Computed values

| Formula | Space group | Case | Functional | Remark | Result | lab value |
|---|---|---|---|---|---|---|
| K2WTlF6 | Fm-3m | - | rev-vdW-DF2 | - | calculated E_g 0.00 eV | - |
| ZrTaSi4 | F222 | - | PBEsol | - | cell volume per atom 15.2 Å³/atom | - |
| CuPt-ordered In0.5Ga0.5Sb | - | - | PBEsol | doubtful: it includes the strain energy of another functional's geometry | ΔE vs. P-4m2 order 5.537 meV per atom | - |
| Al2GaN3 | C222 | under 5 GPa pressure | LAK | - | conduction-band effective mass 0.39 m_0 | - |
| InGaScAlO6 | R3 | +3% uniaxial strain along [0001] | PBE | - | conduction-band effective mass 0.33 m_0 | - |
| chalcopyrite copper gallium selenide | I-42d | - | PBEsol | - | cell volume per atom 21.5 Å³/atom | volume 21.76 Å³/atom (293 K, diffraction) |
| SnRb2O2 | P2_12_12_1 | -0.5% biaxial strain parallel to (001) | rVV10 | - | calculated lowest direct band-gap energy E_dir 2.103 eV | - |
| Ta3CN2 | Amm2 | - | PBEsol | - | a-axis lattice constant 2.910 angstrom; b-axis length 9.153 angstrom; cell length c 5.174 angstrom; ρ 14.04 g/cm³; nearest-neighbor distance averaged over all atoms 2.087 angstrom | - |
| Pr2NiTiO6 | Fm-3m | - | PBEsol | doubtful | magnetic moment 0.60 μB per atom | - |
| Li2GaAlGe2 | R3m | +5.4% shear strain between [11-20] and [0001] | SevenNet-l3i5+D3(BJ) (machine-learned potential) | without LO-TO splitting | highest optical phonon frequency at Γ 351 1/cm | - |
| ZnSc2O4 | Fd-3m | - | r2SCAN | - | frequency of the lowest Γ-point optical mode (negative values denote imaginary frequencies) 115.2 1/cm | - |
| GaCuCl4 | P2/m | - | PET-OMAD-S+D3(BJ) (machine-learned potential) | - | E_form -0.89 eV/atom | - |
| In2HgTe4 | Ama2 | - | PET-OMat-S (machine-learned potential) | - | E_form -0.30 eV/atom | - |
| Ge4Bi3SbTe10 | Pm | - | PBEsol | - | cell volume per atom 31.3 Å³/atom | - |
| ordered Si0.5Sn0.5 | P6_3mc | +1% biaxial strain parallel to (0001) | CHGNet 0.3.0 (machine-learned potential) | - | frequency of the lowest Γ-point optical mode (negative values denote imaginary frequencies) 69.14 1/cm | - |
| Ru2PbSrO6 | I-42m | - | r2SCAN | doubtful: it includes the strain energy of another functional's geometry | E_form -1.63 eV/atom | - |